Computed values

DFT-PBEsol gives SrScGeH in P-6m2 a formation energy of -0.6 eV/atom.

When Ag3AsS3 (R3c) is measured, the formation enthalpy is -121.4 kJ/mol, or -0.1797 eV/atom (powder, 298 K, EMF with solid electrolyte). DFT-PBEsol gives proustite (silver thioarsenite) a formation energy of -0.1 eV/atom.

PET-MAD-S 1.6 (machine-learned potential) gives orthorhombic Nb$_2$S$_5$ in Pbam, no. 55 a formation energy of -0.8 eV/atom.

DFT-r2SCAN predicts that CsTe2O6 in Fd-3m has a formation energy of -1.3 eV/atom.

PBE+D3(BJ) predicts that trigonal ordered SnS$_{1.75}$Se$_{0.25}$ in P3m1, no. 156 has a formation energy of -0.5 eV/atom.

PET-MAD-S 1.6 (machine-learned potential) gives LaAgGa3 in I-4m2 a formation energy of -0.6 eV/atom.

LAK gives Ruddlesden–Popper Ba$_3$Zr$_2$O$_7$ (remark: doubtful: it includes the strain energy of another functional's geometry) a formation energy of -3.5 eV/atom.

DFT-PBEsol gives tetragonal Be$_2$RuPt in P4/mmm, no. 123 a formation energy of -0.5 eV/atom.

DFT-PBEsol predicts that NiLiSe2S2 in P2/m has a formation energy of -0.5 eV/atom.

DFT (LDA) gives trigonal TiSi$_3$O$_8$ in P3, no. 143 (remark: doubtful: it includes the strain energy of another functional's geometry) a formation energy of -3.1 eV/atom.

DFT-PBE predicts that rhombohedral PbHgS$_2$ in R-3m, no. 166 has a formation energy of -0.2 eV/atom.

DFT-PBE predicts that MgCdZn2Te4 in P3m1 has a formation energy of -0.5 eV/atom.